TaKO₃ in C2/m, No. 12, neutral missing K atom (V(K)), calculated in a cell of 30 atoms / DD-RSH-CAM (remark: doubtful) / computed widest gap near the Fermi level 5.062 eV [experimental value: TaKO3 (Pm-3m): band gap = 3.5 eV (n-type)]
FrTl3I4 in Cmmm, In substituting for Tl (site 1 of 2), 1 in 12 / PBEsol / computed widest gap near the Fermi level 1.794 eV / computed gap between filled and empty levels 1.794 eV
Cd₄OF₆ in P4₂/nmc, No. 137, neutral interstitial Cd (Cdᵢ), calculated in a cell of 44 atoms / RS-DDH / computed widest gap near the Fermi level 3.407 eV / computed gap between filled and empty levels 1.607 eV
Zn₃Cd₂Mg₃O₈ in Pm, No. 6, In-on-Zn substitution (In(Zn)) (site 3 of 3), substituted fraction x = 1/6 / HSE06 / computed widest gap near the Fermi level 1.946 eV / computed gap between filled and empty levels 0.000 eV
rhombohedral BiAlO3 in R3c / GW (G₀W₀@r²SCAN) / computed widest gap near the Fermi level 3.973 eV / computed gap between filled and empty levels 3.973 eV
VBiSrO₅ in P-1, No. 2 / HSE06 / computed widest gap near the Fermi level 4.162 eV / computed gap between filled and empty levels 4.162 eV
CaSrRb₂As₂ in P-4m2, No. 115, Sb-on-As substitution (Sb(As)), substituted fraction x = 1/8 / r2SCAN / computed widest gap near the Fermi level 1.548 eV / computed gap between filled and empty levels 1.548 eV
Li11PbNb4O16 in P2 / HISS (remark: doubtful) / computed widest gap near the Fermi level 2.676 eV
pyrochlore Ta₂Ca₂O₇, Ni-on-Ca substitution (Ni(Ca)), substituted fraction x = 1/8 / r2SCAN (remark: doubtful) / computed widest gap near the Fermi level 1.616 eV
KZnB3O6 in P-1, Bi substituting for Zn, 1 in 4 / evGW0@r²SCAN (remark: doubtful) / computed widest gap near the Fermi level 3.773 eV
AlGa₇Te₂Se₆ in P3m1, No. 156, Cl-on-Se substitution (Cl(Se)) (site 5 of 6), substituted fraction x = 1/18 / DSH / computed widest gap near the Fermi level 0.958 eV / largest spin moment on one atom 0.097 μB
SrSbAsO6 in P312, neutral O interstitial, 27-atom cell / r²SCAN+rVV10 / computed widest gap near the Fermi level 3.126 eV / computed gap between filled and empty levels 3.126 eV
thortveitite-type Sc2Ge2O7 in C2/m, Pb substituting for Sc, 12.5% Pb / r²SCAN+rVV10 / computed widest gap near the Fermi level 3.220 eV / computed gap between filled and empty levels 0.385 eV
Sr2SnO4 in P42/ncm, Cr substituting for Sn, 1 in 4 / PBEsol / computed widest gap near the Fermi level 1.036 eV / computed gap between filled and empty levels 0.000 eV [experimental value: undoped Sr2SnO4 (Cmce): optical gap = 4.6 eV (roughly, at an unstated temperature, by optical absorption)]
Sn₃Br₂I₄ in P-3m1, No. 164, Se-on-Br substitution (Se(Br)), doped with 25% selenium / optB88-vdW / computed widest gap near the Fermi level 1.012 eV / computed gap between filled and empty levels 0.000 eV
Al₂GaBN₄ in I-4, No. 82 / HSE06 / computed widest gap near the Fermi level 4.322 eV / computed gap between filled and empty levels 4.322 eV
H6CdI2C2N2O2 in P-1 / HSE06+D3 / computed widest gap near the Fermi level 3.998 eV / computed gap between filled and empty levels 3.998 eV
PdMgF₆ in R-3, No. 148, Be-on-Mg substitution (Be(Mg)), substituted fraction x = 1/4 / LDA / computed widest gap near the Fermi level 1.642 eV / computed gap between filled and empty levels 1.642 eV
SrSi₇P₁₀ in P1, No. 1, Se-on-P substitution (Se(P)) (site 3 of 10), substituted fraction x = 1/20 / r2SCAN / computed widest gap near the Fermi level 0.861 eV / computed gap between filled and empty levels 0.000 eV
AgNCO in P21/m, Mg substituting for Ag, 1 in 8 / LDA / computed widest gap near the Fermi level 1.632 eV / computed gap between filled and empty levels 0.000 eV
ScIn2GaO6 in Cm / HSE06 / computed widest gap near the Fermi level 3.690 eV / computed gap between filled and empty levels 3.690 eV
HgCN₂ in P2₁/c, No. 14, Zn-on-Hg substitution (Zn(Hg)), doped with 25% zinc / rVV10 / computed widest gap near the Fermi level 1.681 eV / computed gap between filled and empty levels 1.681 eV
CdPb₄S₅ in Immm, No. 71, neutral missing Pb atom (V(Pb)) (site 2 of 2), calculated in a cell of 30 atoms / SCAN / computed widest gap near the Fermi level 1.155 eV / computed gap between filled and empty levels 0.000 eV
RuCaO₄ in I4₁, No. 80 / HISS (remark: doubtful) / computed widest gap near the Fermi level 2.947 eV